EAM (force field) predicts that intermetallic CoNiCuAl2 in P3m1 ([0001]–[1-100] shear strain: +3%) (remark: without LO-TO splitting) has a highest optical phonon frequency at Γ of 333 1/cm. DFT-r2SCAN gives CdHgTe2 in R3m a V/N of 35 Å³ per atom. MACE-MPA-0 (machine-learned potential) predicts that dhcp Pd in P63/mmc has an energy relative to fcc of 9.51 meV atom⁻¹. CHGNet 0.3.0 (machine-learned potential) gives CoK2F2Br2 in C2/m (under biaxial strain of +2% in the (001) plane, other dimensions fixed) a minimum optical phonon frequency ω_min at the Γ point (imaginary modes negative) of 42.92 1/cm. r²SCAN+SOC gives AgAlSe2 (silver aluminum selenide) in P-4m2 (biaxial ε∥ = -0.75%, (001) plane) a strain energy Es of 0.595 meV atom⁻¹ and a ⟨σ∥⟩ (tension positive) of -0.509 GPa. DFT-HSE06 predicts that Zn3Cd2STe4 in R3m has a V/N of 30 Å³ per atom. DFT-HSE06 gives LaPtAs (lanthanum platinum arsenide) in I41md (biaxial ε∥ = +1.5%, (110) plane) (remark: without LO-TO splitting) a highest optical phonon frequency at Γ of 225 1/cm. PBEsol+SOC gives In2GaAlP4 (indium gallium aluminum phosphide) in P3m1 (external pressure of 4 GPa) a calculated energy band gap of 0.8 eV. Measurements on Al0.25Ga0.25In0.5P (alloy, F-43m) at ambient pressure find a band gap of 2.25 eV (disordered alloy, at direct-indirect crossover composition). SCAN gives Ga3In3S3TeSe2 in P31m (remark: doubtful: it includes the strain energy of another functional's geometry) a ΔHf of -0.6 eV atom⁻¹. PET-OMat-S+D3(BJ) (machine-learned potential) gives tetradymite-type Bi2Se2Te (biaxial ε∥ = -1.5%, (0001) plane) a V/N of 30 Å³ per atom. In experiments on unstrained Bi2Se2Te (R-3m), the volume is 29.43 Å³/atom (diffraction). DFT (LDA) gives YAgGe (yttrium silver germanide) in P63mc a V/N of 20 Å³ per atom. DFT-HSE06 gives LaFe2C2 in I4/mmm a stiffness matrix element C33 of 233.3 GPa, a stiffness matrix element C44 of 56.52 GPa, a Poisson's ratio (Hill) of 0.263, a vL (polycrystal) of 6.402 km/s, a polycrystalline transverse sound velocity of 3.629 km/s and a θD from the mean sound velocity of 522.3 K. DFT-HSE06 gives intermetallic AgSn in P4/nmm a calculated energy band gap of 0.0 eV. DFT-PBEsol predicts that TiTa2N in P4/nmm has a minimum optical phonon frequency ω_min at the Γ point (imaginary modes negative) of 70.93 1/cm, a phonon-limited basal-plane resistivity at 300 K of 22.19 uOhm cm, a phonon-limited resistivity along the c axis at 300 K of 75.07 uOhm cm, a λe-ph of 0.508 and a mean free path of electrons at 300 K of 4.504 nm. DFT-PBEsol gives CuCsClI in Cmcm a harmonic average of the effective mass of holes over crystal directions of 1.120 m_0, a GH of 8.33 GPa, an E_Hill of 21.86 GPa, a maximum zone-centre phonon frequency ω_max of the modelled cell of 245.0 1/cm, a Poisson's ratio (Hill) of 0.312 and a vL (polycrystal) of 2.551 km/s. DFT-HSE06 gives Zn4SSe2Te in Pmm2 ([100]–[010] shear strain: +1.2%) a calculated Eg (direct) of 2.009 eV, a strain energy Es of 0.200 meV atom⁻¹ and a σ_shear of 0.225 GPa. DFT-PBEsol gives ordered GaAs0.2Sb0.8 in R3m a θD from the mean sound velocity of 263.6 K. rSCAN predicts that AlB2-type TiB2 in P6/mmm (biaxial ε∥ = -1.2%, (10-10) plane) has a calculated energy band gap of 0.0 eV. When unstrained TiB2 (P6/mmm) is measured, the band gap is 0 eV (a metal, no gap). MACE-MPA-0 (machine-learned potential) gives hexagonal-diamond Ge in P63/mmc (remark: without LO-TO splitting) a highest optical phonon frequency at Γ of 275 1/cm. When it is measured, the highest zone-centre phonon is 299 cm⁻¹ (4-layer polytype, powder, Raman). DFT-PBEsol gives T′-CuLa2O4 in I4/mmm (biaxial ε∥ = -1%, (001) plane) a D(E) averaged from about 0.2 eV below to about 0.2 eV above EF of 0.112 states/eV per atom, a strain energy Es of 2.939 meV atom⁻¹ and a ⟨σ∥⟩ (tension positive) of -3.401 GPa. PBEsol+D3(BJ) gives BiCa2SbO6 in R-3 (remark: doubtful) a harmonic average of the effective mass of holes over crystal directions of 1.958 m_0. DFT-HSE06 gives intermetallic TaMoPt2Al4 in Pmmm a V/N of 15 Å³ per atom. MS-B86bl gives intermetallic Hf2Pb in I4/mcm a D(E) averaged from about 0.4 eV below to about 0.4 eV above EF of 0.448 states/eV per atom. HLE16 predicts that SrSiAsP in I212121 has a ⟨ε∞⟩ of 8.244 and a mean long-wavelength refractive index of 2.871.